Simulation summary

## thortveitite-type lutetium pyrosilicate
HSE06 results
calculated band-gap energy: 6.51 eV
expt.: optical gap = 7.15 eV (10 K, exciton peak in synchrotron VUV luminescence excitation)

## HgAs2O6 (space group P-31m)
an optimally tuned hybrid (PBE-based) results
tuned SR EXX fraction: 24.4 %
spread Ω of the Wannier function used in the optimal tuning: 0.85 Å²

## CsCl-type AuY
r²SCAN+rVV10 results
mean atomic volume: 22.7 Å³/atom
expt.: volume = 22.54 Å³/atom (diffraction)

## GeSb4S4 (space group P-3m1), gap: HSE06, wavelength: 193, period: 100, width: 30, height: 150
r²SCAN+rVV10, with independent particles results
film RI at 193 nm: 0.89
imaginary part of the film's refractive index at 193 nm: 1.77

## GeO (space group P212121)
r²SCAN+rVV10 results
density: 4.95 g/cm3
energy relative to competing phases: 212 meV/atom
cohesive energy Ec: 4.67 eV atom⁻¹

## (110) TiFeSbO6 surface (space group P42nm)
r²SCAN+U+rVV10 results
VBM depth below vacuum: 7.65 eV

## La3ZnO (space group Cmcm), spin-orbit: if heavy
phonons alone in r²SCAN, at 300 K results
r2SCAN electron-phonon resistivity at 300 K, SOC-corrected where applicable: 108.92 uOhm cm
conduction-electron mean free path at 300 K calculated with r2SCAN plus any correction for spin-orbit interaction: 2.1 nm

## AlSc3 (space group P63/mmc), gap: HSE06
Meep, on r²SCAN results
mask ΔBF between two pitches: 8.6 nm
contrast of the reticle's dense line/space pattern: 93.2 %